Calculated properties

crystal; space group; theory; remark; formation energy [eV per atom]; experiment
trigonal PdO2 (palladium oxide); No. 164; DFT-LDA; doubtful: it relaxed to a cell whose proportions differ from the given one's by over 8%; -0.72; -
tetragonal CuSrBaO2Se; No. 139; r²SCAN; -; -2.03; -
ScCuS2; P3m1; GGA-PBEsol; -; -1.36; -
triclinic Si9Ge3N16; No. 1; r²SCAN; -; -1.00; -
Co2FeSi; Fm-3m; AM05; -; -0.42; formation enthalpy = -154 kJ/mol (powder, 298 K, high-temperature direct synthesis calorimetry)
InTi2N MAX phase; -; r²SCAN; -; -1.22; -
tetragonal CaGeP2; No. 122; vdW-DF-C09; doubtful: it includes the strain energy of another functional's geometry; -0.52; -
Ag2ZnSiSe4; Pmn21; PET-OMat-S+D3(BJ) (machine-learned potential); -; -0.32; -
Ti3Pt3GeSi2; Imm2; rev-vdW-DF2; -; -0.91; -
tetragonal Zr-Sc-Fe-Pd compound Zr3ScFe2Pd2; No. 107; r²SCAN; -; -0.41; -
tetragonal Sr2HFCl2; No. 115; r²SCAN; -; -2.71; -
tetragonal Hf-Ta-Nb-Au compound Hf3TaNb2Au2; No. 107; r²SCAN; -; -0.23; -